BrNaO6Ra2 (Fm-3m, no. 225) was studied in r2SCAN meta-GGA, where its cell volume per atom equals 14.6 Å3/atom.

Within r2SCAN-L, Hf3TiP4 (hafnium titanium phosphide) (P3m1, no. 156) is found to have a cell volume per atom of 17.4 Å3/atom.

Within r2SCAN meta-GGA, CaLa2InO (P4/mmm) is found to have a theoretical band gap of 0.00 eV.

Within HSE06 hybrid DFT, CHf2N (Pmmn, no. 59) (remark: doubtful: it includes the strain energy of another functional's geometry) is found to have an E_f of -1.50 eV per atom.

Within HSE06+D3(BJ), Ca2LaN2 (calcium lanthanum nitride) (R-3m, no. 166) is found to have a density of electronic states g(E) within roughly 0.2 eV on either side of the Fermi level of 0.135 states/eV per atom.

Cl2Pb2Te (P-3m1, no. 164) was studied in GLLB-SC, where its theoretical smallest valence-to-conduction band gap at the same k-point equals 2.663 eV.

GeMgN2 (R3m, no. 160) (uniaxial strain ε = +1% along [0001]) was studied in r2SCAN50, where its theoretical smallest valence-to-conduction band gap at the same k-point equals 4.658 eV, its strain energy equals 1.142 meV/atom and its uniaxial normal stress (compression negative) equals 3.346 GPa. In the lab, GeMgN2 (Pna21) shows a band gap of 4.28 eV (film, optical transmittance).

Within SG4, Hf2ZrInC (hafnium zirconium indium carbide) (P4/mmm, no. 123) is found to have a cell volume per atom of 18.1 Å3/atom.

Within rev-vdW-DF2, S2Se4Sn2W (P3m1, no. 156) (remark: doubtful: it includes the strain energy of another functional's geometry) is found to have an E_f of -0.31 eV per atom.

Within HSE06 hybrid DFT, Ba6HfO8 (barium hafnium oxide) (Fm-3m, no. 225) (pressure: 2 GPa) is found to have a theoretical band gap of 3.88 eV.

Within vdW-DF2, Sr2Cu2InSi (strontium copper indium silicide) (P4mm, no. 99) is found to have a cell volume per atom of 26.2 Å3/atom.

Cd4MnSe2Te3 (Imm2) was studied in PET-OMat-S (machine-learned potential) (remark: not the ground state), where its cell volume per atom equals 32.8 Å3/atom.